First-principles data

When PbSrSn2O6 in Pmm2 is calculated with MACE-MPA-0+D3(BJ) (machine-learned potential), the shear modulus (VRH average) is 77.31 GPa, the Hill Young's modulus E_H is 193.2 GPa, the ν_VRH is 0.249, the polycrystalline longitudinal elastic wave velocity v_l is 5.534 km s⁻¹, the v_t (polycrystal) is 3.198 km s⁻¹ and the θ_D from elastic constants is 440.7 K.
We ran BLYP on KLiH₂S₂ in P4̄m2 (pressure: 4 GPa) (remark: doubtful) and found that its m_h* (harmonic average over directions) is 2.642 m0.
We ran TPSS on cubic SrZrO3 in Pm-3m and found that its E_f is -3.3 eV per atom. Experiment gives SrZrO3 (Pnma) a formation enthalpy of -1767.3 kJ/mol, or -3.6634 eV/atom (298 K).
When Al₃ScN₄ in P4̄3m (-1.6% [110] uniaxial strain) is calculated with PBE, the calculated density is 3.271 g/cm³, the nearest-neighbor distance averaged over all atoms is 1.940 angstrom, the shortest N–neighbor distance in the first coordination shell is 1.921 angstrom, the largest N–ligand distance in the first coordination shell is 2.061 angstrom and the average lateral strain is 0.453 %.
We ran EAM (force field) on TiWCo₄ in F4̄3m (remark: without LO-TO splitting) and found that its highest phonon wavenumber at q = 0 (without LO–TO splitting) is 427 cm^-1.
We ran PBEsol on SnGeSi₂O₈ in Cmmm and found that its m_h* (harmonic average over directions) is 1.350 m0.
We ran r²SCAN+D3(BJ) on Hg₂ClI in I4mm and found that its conduction-band effective mass is 0.34 m0.
We ran PBE on GeO₂ (germanium dioxide) in C2/c and found that its mean atomic volume is 17 A^3/atom. In experiments on GeO2 (P42/mnm), the volume is 9.26 Å³/atom (diffraction).